First-principles data

Crystal; Space group; Theory; Result; measured
K2LaP2S7; P21/c; HSE06; "computed lowest direct bandgap 3.38 eV; computed fundamental gap including spin–orbit effects 3.38 eV"; -
LaPO4 (lanthanum(III) phosphate); #88; HSE06; "computed lowest direct bandgap 6.98 eV; computed fundamental gap including spin–orbit effects 6.87 eV"; LaPO4 (P21/c): optical gap 8.0 eV (host exciton creation energy near 10 K), band gap 8.7 eV
rhombohedral Co3B7O13Cl boracite; -; HSE06; computed lowest direct bandgap 4.94 eV; -
AsO2; Pc; HSE06; "computed lowest direct bandgap 5.15 eV; computed fundamental gap including spin–orbit effects 4.95 eV"; -